{"formula": "wurtzite aluminum nitride", "xc": "DFT (PBEsol)", "direction-averaged lattice contribution to the thermal conductivity at 300 K [W/(m K)]": 309.8, "κL (⊥ c, 300 K) [W/(m K)]": 319.3, "c-axis component of the lattice thermal conductivity tensor at 300 K [W/(m K)]": 290.8, "κl,avg (300 K, no isotope scattering) [W/(m K)]": 310.2, "expt.": "thermal conductivity = 285 W/(m K) (295 K), thermal conductivity = 170 W/(m K) (manufacturer's data), thermal conductivity = 285 W/(m K) (300 K)"}
{"formula": "PbFCl-type lanthanum fluorosulfide", "case": "+3% equibiaxial strain in (001)", "xc": "PET-MAD-S 1.6 (machine-learned potential)", "direction-averaged lattice contribution to the thermal conductivity at 300 K [W/(m K)]": 3.079, "κL (⊥ c, 300 K) [W/(m K)]": 3.063, "c-axis component of the lattice thermal conductivity tensor at 300 K [W/(m K)]": 3.112, "κl,avg (300 K, no isotope scattering) [W/(m K)]": 3.083}
{"formula": "cubic strontium fluoride", "sg": "Fm-3m, No. 225", "case": "-0.75% equibiaxial strain in (110)", "xc": "PET-OMAD-S (machine-learned potential)", "direction-averaged lattice contribution to the thermal conductivity at 300 K [W/(m K)]": 8.336, "κl,avg (300 K, no isotope scattering) [W/(m K)]": 8.348, "expt.": "unstrained SrF2 (Fm-3m): thermal conductivity = 0.1 W/(cm K)"}
{"formula": "BN", "sg": "F-43m", "xc": "DFT (PBEsol)", "direction-averaged lattice contribution to the thermal conductivity at 300 K [W/(m K)]": 885.6, "κl,avg (300 K, no isotope scattering) [W/(m K)]": 1882, "expt.": "thermal conductivity = 6 W/(cm K) (cubic, 300 K)"}
{"formula": "akimotoite (MgSiO3)", "sg": "R-3", "xc": "PET-OMat-S (machine-learned potential)", "direction-averaged lattice contribution to the thermal conductivity at 300 K [W/(m K)]": 20.26, "κL (⊥ c, 300 K) [W/(m K)]": 22.28, "c-axis component of the lattice thermal conductivity tensor at 300 K [W/(m K)]": 16.21, "κl,avg (300 K, no isotope scattering) [W/(m K)]": 20.60, "expt.": "MgSiO3 (enstatite, Pbca): thermal conductivity = 4.34 W/(m K) (293 K), thermal conductivity = 4.47 W/(m K) (293 K)"}
{"formula": "MgAl2O4 spinel", "sg": "Fd-3m", "xc": "PET-OMAD-S (machine-learned potential)", "direction-averaged lattice contribution to the thermal conductivity at 300 K [W/(m K)]": 30.62, "κl,avg (300 K, no isotope scattering) [W/(m K)]": 31.01, "expt.": "thermal conductivity = 0.15 W/(cm K) (spinel, single crystal, 298 K)"}
{"formula": "zinc-blende indium phosphide", "sg": "F-43m, No. 216", "case": "at 4 GPa", "xc": "PET-MAD-S 1.6 (machine-learned potential)", "direction-averaged lattice contribution to the thermal conductivity at 300 K [W/(m K)]": 60.63, "κl,avg (300 K, no isotope scattering) [W/(m K)]": 61.25, "expt.": "InP (zincblende, F-43m) at ambient pressure: thermal conductivity = 70 W/(m K) (298 K)"}
{"formula": "inverse perovskite Sr3NSb", "xc": "PET-OMat-S (machine-learned potential)", "direction-averaged lattice contribution to the thermal conductivity at 300 K [W/(m K)]": 2.431, "κl,avg (300 K, no isotope scattering) [W/(m K)]": 2.437}
{"formula": "B3 zinc oxide", "case": "-0.75% equibiaxial strain in (001)", "xc": "PET-OMat-S (machine-learned potential)", "direction-averaged lattice contribution to the thermal conductivity at 300 K [W/(m K)]": 54.40, "κL (⊥ c, 300 K) [W/(m K)]": 52.53, "c-axis component of the lattice thermal conductivity tensor at 300 K [W/(m K)]": 58.13, "κl,avg (300 K, no isotope scattering) [W/(m K)]": 60.03, "expt.": "unstrained ZnO (P63mc): thermal conductivity = 54 W/(m K) (single crystal, along c, 300 K); unstrained ZnO (wurtzite, P63mc): thermal conductivity = 0.54 W/(cm K) (approximate value), thermal conductivity = 60 W/(m K) (in the basal plane)"}
{"formula": "In2AlN3", "sg": "P-3m1", "case": "+4.5% shear strain between [0001] and [11-20]", "xc": "PET-OMAD-S+D3(BJ) (machine-learned potential)", "direction-averaged lattice contribution to the thermal conductivity at 300 K [W/(m K)]": 8.874, "κL (⊥ c, 300 K) [W/(m K)]": 9.121, "c-axis component of the lattice thermal conductivity tensor at 300 K [W/(m K)]": 8.382, "κl,avg (300 K, no isotope scattering) [W/(m K)]": 8.881}
{"formula": "FeSi-type ruthenium monosilicide", "sg": "P2_13, No. 198", "xc": "PET-MAD-S 1.6 (machine-learned potential)", "direction-averaged lattice contribution to the thermal conductivity at 300 K [W/(m K)]": 8.723, "κl,avg (300 K, no isotope scattering) [W/(m K)]": 8.915}
{"formula": "zinc-blende gallium phosphide", "sg": "F-43m, No. 216", "xc": "DFT (PBEsol)", "direction-averaged lattice contribution to the thermal conductivity at 300 K [W/(m K)]": 101.0, "κl,avg (300 K, no isotope scattering) [W/(m K)]": 112.6, "expt.": "thermal conductivity = 1.09 W/(cm K), or 109 W/(m K) (290 K, transient method)"}
{"formula": "perovskite KMgF3", "sg": "Pm-3m", "case": "at 6 GPa", "xc": "PET-OMat-S (machine-learned potential)", "direction-averaged lattice contribution to the thermal conductivity at 300 K [W/(m K)]": 8.483, "κl,avg (300 K, no isotope scattering) [W/(m K)]": 8.576, "expt.": "KMgF3 (Pm-3m) at ambient pressure: thermal conductivity = 10 W/(m K) (295 K)"}
{"formula": "MgZn2S3", "sg": "I-4m2, No. 119", "xc": "PET-OMat-S (machine-learned potential)", "direction-averaged lattice contribution to the thermal conductivity at 300 K [W/(m K)]": 14.49, "κL (⊥ c, 300 K) [W/(m K)]": 15.73, "κl,avg (300 K, no isotope scattering) [W/(m K)]": 14.99}
{"formula": "Al4SbP3", "sg": "P-43m, No. 215", "xc": "DFT (PBEsol)", "direction-averaged lattice contribution to the thermal conductivity at 300 K [W/(m K)]": 32.19, "κl,avg (300 K, no isotope scattering) [W/(m K)]": 32.85}
{"formula": "calcium fluoride", "sg": "Fm-3m, No. 225", "case": "at 10 GPa", "xc": "PET-MAD-S 1.6 (machine-learned potential)", "direction-averaged lattice contribution to the thermal conductivity at 300 K [W/(m K)]": 19.28, "κl,avg (300 K, no isotope scattering) [W/(m K)]": 19.47, "expt.": "CaF2 (Fm-3m) at ambient pressure: thermal conductivity = 9.7 W/(m K) (295 K, two-strip method)"}